## LiBiPb2O6 (space group R3), -1.5% biaxial strain in the (0001) plane
PET-MAD-S 1.6 (machine-learned potential) results
volume: 13.7 Å³ per atom

## NbMo2TaS8 (space group P-6m2)
r2SCAN+D3(BJ) results
volume: 18.6 Å³ per atom

## ordered In0.5Ga0.5AlSe3 (space group Cm, no. 8)
PET-MAD-S 1.6+D3(BJ) (machine-learned potential) results
volume: 27.2 Å³ per atom

## PbCdSeTe (space group R3m, no. 160)
GGA-PBE results
volume: 29.2 Å³ per atom

## rocksalt tin selenide (space group Fm-3m, no. 225)
r²SCAN results
volume: 27.2 Å³ per atom
experiment: volume 27.27 Å³/atom (diffraction)

## MgPbO2 (space group P4mm, no. 99), pressurized to 3 GPa
GGA-PBEsol results
volume: 15.3 Å³ per atom

## Zn3HgSe4 (space group Pm), -1.5% biaxial strain in the (010) plane
GGA-PBEsol results
volume: 23.6 Å³ per atom

## Au3Bi3In2Sn (space group P3m1), +3% biaxial strain in the (0001) plane
PET-OMAD-S (machine-learned potential) results
volume: 26.4 Å³ per atom

## SiCO4 (space group Cmmm, no. 65), pressurized to 10 GPa
PBEsol+D3(BJ)-ATM results
volume: 6.8 Å³ per atom

## ScCN (space group C2/m, no. 12)
MACE-MPA-0 (machine-learned potential) results
volume: 11.2 Å³ per atom

## ordered Si0.5Sn0.5 (space group Cm, no. 8)
GFN1-xTB (tight binding) results
volume: 18.6 Å³ per atom

## ordered Si0.5Ge0.5 (space group R-3m, no. 166)
Tersoff (force field) results
volume: 21.3 Å³ per atom

## GaB2Al3As6 (space group P31m)
PET-OMat-S (machine-learned potential) results
volume: 20.1 Å³ per atom

## ordered Zr0.5Ti0.5O2 (space group Cmmm, no. 65)
PET-OMAD-S+D3(BJ) (machine-learned potential) results
volume: 11.3 Å³ per atom

## palladium silicide (space group P63/mmc, no. 194), pressurized to 1.5 GPa
PET-OMat-S (machine-learned potential) results
volume: 14.3 Å³ per atom
experiment: Pd2Si (P-62m) at ambient pressure: volume 13.94 Å³/atom (diffraction)

## NaBiTi2O6 (space group R3), at 4 GPa
SevenNet-0+D3(BJ) (machine-learned potential) results
volume: 11.4 Å³ per atom

## CuPt-type In0.5Ga0.5P
optB88-vdW results
volume: 24.2 Å³ per atom

## B2 LaMg (space group Pm-3m), -0.5% biaxial strain in the (110) plane
PET-OMAD-S (machine-learned potential) results
volume: 29.8 Å³ per atom
experiment: unstrained LaMg (Pm-3m): volume 31.17 Å³/atom (diffraction)

## Pb4Sb2O (space group I4/mmm)
GGA-PBEsol results
volume: 27.6 Å³ per atom

## ordered In0.5Ga0.5P0.5As0.5 (space group Pm, no. 6), under biaxial strain of -1.2% in the (100) plane
LDA results
volume: 23.0 Å³ per atom

## Eu2Au5C4 (space group Fmmm)
PBE+U results
volume: 16.9 Å³ per atom

## La2PtO4 (space group I4/mmm, no. 139)
GGA-PBEsol results
volume: 14.6 Å³ per atom

## ordered Si0.125Ge0.875 (space group P-43m, no. 215), under biaxial strain of +1.6% in the (111) plane
PET-OMAD-S (machine-learned potential) results
volume: 22.9 Å³ per atom

## TaNb2N3 (space group Amm2, no. 38), +0.75% strain applied along the [100] axis
GGA-PBEsol results
volume: 10.7 Å³ per atom

## CsKMgSe2 (space group P-4m2, no. 115), pressurized to 4.5 GPa
GGA-PBEsol results
volume: 29.3 Å³ per atom

## ordered Zn0.5Hg0.5Se0.5Te0.5 (space group R3m, no. 160), under biaxial strain of -1.5% in the (10-10) plane
GGA-PBE results
volume: 29.7 Å³ per atom

## ordered BiSbSe1.5Te1.5 (space group Cm, no. 8)
SevenNet-0+D3(BJ) (machine-learned potential) results
volume: 29.9 Å³ per atom

## PbSnCdSe3 (space group I4mm, no. 107)
GGA-PBEsol results
volume: 25.9 Å³ per atom

## aluminum niobate (space group P-4m2, no. 115), pressurized to 2 GPa
GGA-PBE results
volume: 9.9 Å³ per atom

## ordered GeS0.6Te0.4 (space group I4/mmm, no. 139)
r²SCAN results
volume: 22.8 Å³ per atom

## ordered Hf0.5Zr0.5N (space group P4/mmm, no. 123)
GGA-PBE results
volume: 11.8 Å³ per atom

## ordered CuIn0.5Al0.5O2 (space group C2/m, no. 12), under biaxial strain of +1% in the (001) plane
SevenNet-0 (machine-learned potential) results
volume: 12.4 Å³ per atom